EuZnSbF (P4/nmm): theory against experiment

Lattice constant c
- calculated, PBEsol: 9.038 Å
- experiment: 9.424 Å (powder)

Lattice constant a
- calculated, PBEsol: 4.235 Å
- experiment: 4.285 Å (powder)